First-principles data

| formula | symmetry | case | expt. | functional | remark | mean atomic volume [Å³ per atom] |
|---|---|---|---|---|---|---|
| rhombohedral InSc2Al4N7 | R3m | (0001) in-plane biaxial strain of -2% | - | PET-MAD-S 1.6 (machine-learned potential) | - | 11.9 |
| orthorhombic CrCo2B4 | Immm | - | - | HSE06 | - | 7.4 |
| Rh2O3(II)-type ferric oxide | Pbcn | - | Fe2O3 (R-3c): volume = 10.09 Å³/atom (diffraction) | PBEsol | doubtful | 8.2 |
| tetragonal CaAl2Te4 | I422 | (110) in-plane biaxial strain of +1% | - | PBEsol | - | 30.6 |
| trigonal Cu2Ni | P-3m1 | - | - | vdW-DF2 | - | 12.5 |
| tetragonal BaCu6As2 | P4/mmm | - | - | PBEsol | - | 16.5 |
| orthorhombic copper zinc germanium selenide | Pmn2_1 | - | Cu2ZnGeSe4 (I-42m): volume = 21.73 Å³/atom (diffraction) | PBEsol | - | 21.5 |
| monoclinic BaAu2SiS3Se | C2 | C2 configuration, 40% heteroatomic pairs | - | PET-OMat-S (machine-learned potential) | - | 26.3 |
| tetragonal LaPtGe2Si | I4mm | - | - | PET-OMat-S (machine-learned potential) | - | 19.8 |
| orthorhombic WAu5 | Cmmm | - | - | PET-OMat-S (machine-learned potential) | - | 17.6 |
| L12 trinickel silicide | - | - | - | MS-PBEl | - | 10.4 |
| monoclinic HfAl3C2N2 | C2/m | - | - | HSE06 | - | 10.2 |
| monoclinic Mg2Cd4Se4TeS | Cm | - | - | PBEsol | - | 27.9 |
| orthorhombic calcium orthostannate | Pbam | (010) in-plane biaxial strain of +1.5% | unstrained Ca2SnO4 (Pbam): volume = 13.02 Å³/atom (diffraction) | HSE06 | - | 13.3 |
| monoclinic InGaPAs | Cm | uniaxially strained by +3% along [001] | - | r2SCAN | - | 24.6 |
| trigonal Ti3Si5C8 | P3m1 | - | - | PET-OMAD-S (machine-learned potential) | - | 11.3 |
| orthorhombic chrome carbide | Cmcm | (001) in-plane biaxial strain of +2% | unstrained Cr3C2 (Pnma): volume = 8.98 Å³/atom (diffraction) | r2SCAN | - | 9.0 |
| rhombohedral NbNi4 | R-3m | - | - | HSE06 | doubtful: the cell isn't fully relaxed | 12.7 |
| monoclinic Zr5TaRu8Ga2 | P2/m | - | - | PBEsol | - | 15.8 |
| tetragonal Ti4NbGa3 | I4/mmm | - | - | LDA | - | 15.1 |
| trigonal Pb5CdSeTe5 | P3m1 | (0001) in-plane biaxial strain of -1.6% | - | PET-OMAD-S (machine-learned potential) | - | 31.0 |
| In2AlSb3 | C2/m | - | - | PBEsol | - | 25.3 |
| orthorhombic aluminum oxybromide | Pmmn | - | - | r2SCAN+D3(BJ) | - | 16.4 |
| rhombohedral CdOsBr6 | R-3 | - | - | r2SCAN | - | 27.1 |
| rhombohedral Al3GaGe4Se4 | R-3m | - | - | r2SCAN+D3(BJ) | - | 24.1 |
| trigonal FePb2C6As6 | P-31m | - | - | rVV10 | - | 22.0 |
| orthorhombic titanium digermanide | Pnma | - | TiGe2 (Fddd): volume = 15.97 Å³/atom (diffraction) | PBEsol | - | 16.0 |
| trigonal Hf2W7 | P-3m1 | (0001) in-plane biaxial strain of -3% | - | PET-OMAD-S (machine-learned potential) | - | 16.1 |
| cubic MgAu2In | Fm-3m | - | - | PBEsol | - | 18.3 |
| UCuGe | P-6m2 | - | - | r2SCAN | - | 19.8 |
| monoclinic YInN2 | C2/m | - | - | PBEsol | - | 13.5 |
| IrCo4 | C2/m | -2.4% uniaxial strain along [100] | - | PBEsol | - | 11.0 |